compound	space group	functional	optical birefringence	refraction index	measured
NiVO3	P-1	HSE06, on the structure from r2SCAN+U, of the electrons alone, at long wavelengths	0.249	2.392	-
orthorhombic AlAs2Na3	Ibam, #72	HSEsol, of the electrons alone, at long wavelengths	0.247	2.539	-
monoclinic GaGe2LiSe6	Cc, #9	HSEsol, of the electrons alone, at long wavelengths	0.111	2.412	-
cubic BC4LiN4	P-43m, #215	r2SCAN, of the electrons alone, at long wavelengths	0.000	1.462	-
monoclinic ordered Mg0.6Hg0.4Se	C2, #5	r2SCAN, of the electrons alone, at long wavelengths	0.026	2.442	-
tetragonal Ga2O6Sr3	I4/mmm, #139	r2SCANh, of the electrons alone, at long wavelengths	0.063	1.900	-
jadeite (AlNaO6Si2)	-	r2SCAN, of the electrons alone, at long wavelengths	0.015	1.652	size of the birefringence 0.02 (jadeite, single crystal, at 589 nm), refractive index 1.66 (jadeite, polycrystal, at 589 nm)
dolomite-type B2O6SnSr	-	r2SCAN, of the electrons alone, at long wavelengths	0.118	1.736	-
orthorhombic CsO6SbTe	Imma, #74	r2SCANh, of the electrons alone, at long wavelengths	0.005	1.852	-
cubic CeO8Sr6	Fm-3m, #225	HSE06, of the electrons alone, at long wavelengths	0.000	1.807	-
tetragonal BaCdFSb	P4/nmm, #129	HSEsol, of the electrons alone, at long wavelengths	0.680	2.808	-
scheelite GeO4Th	-	r2SCAN, of the electrons alone, at long wavelengths	0.001	2.027	GeO4Th (I41/amd): refractive index 1.954 (at 589 nm, along c, polarizing microscope)